{"compound": "delta-titanium hydride", "space_group": "No. 225", "system": "-3% biaxial strain in the (001) plane", "method": "r²SCAN", "room-temperature resistivity [uOhm cm]": 21, "observed": "unstrained TiH2 (Fm-3m): resistivity = 71 μΩ cm (polycrystal, 298 K, AC impedance at 10 Hz)"}
{"compound": "TiW2", "space_group": "No. 164", "method": "r²SCAN", "room-temperature resistivity [uOhm cm]": 16}